Computed values

Formula  Space group  Case  measured  Theory  Remark  Computed bandgap energy [eV]
(100)-oriented tetragonal Sc4Ru3Fe surface  I4/mmm  6.7 Å film  -  HSE06  -  0.0
orthorhombic ordered Ta0.5Nb2.5Se12I  Cccm  -  -  GW (G0W0@r2SCAN)  doubtful: the cell's symmetry or starting geometry may have kept it from a lower structure  0.5
(110)-oriented cubic TiIrCuAl surface  F-43m  8.5 Å film  -  HSE06  -  0.0
orthorhombic InSbSe3  Cmc2_1  two-dimensional (2D) nanosheet, 2 layers  bulk InSbSe3 (Pnma): band gap = 0.92 eV (optical measurement)  r2SCAN+D3(BJ)  -  0.5
Sr2VN3  C2/c  -  -  r2SCAN+rVV10  -  1.9
tetragonal MnAgIn2S4  I-42m  -  -  PBEsol  -  0.0
(001)-oriented orthorhombic YZr2Ga surface  Cmcm  8.3 Å film  -  HISS  -  0.0
(010)-oriented monoclinic Ba2CN2Br2 surface  C2/m  6.9 Å film  -  HSE06  -  3.8
CdSn3Se4  R-3m  (10-10) surface, 6.0 Å film  -  HSE06  -  0.3
cubic ordered Cs0.25K0.75Au  Im-3m  -  -  AM05  -  0.0
monoclinic Hf2TiS5Se  Cm  two-dimensional (2D) nanosheet, 1 layer  -  HISS  -  1.7
Ca3Pd2In3Ge  P-62m  (10-10) surface, 6.6 Å film  -  r2SCAN+D3(BJ)-ATM  -  0.0
rhombohedral PbBi2S4  R-3m  -  -  BEEF-vdW  -  1.2
orthorhombic Zn3Se2Te  F222  -  -  GW (G0W0@r2SCAN)  -  2.3
monoclinic MgZr3Sc3Sn  Pm  -  -  r2SCAN  -  0.0
(11-20)-oriented hexagonal AuCuGa2O4 surface  P-6m2  6.0 Å film  -  HISS+SOC  -  2.0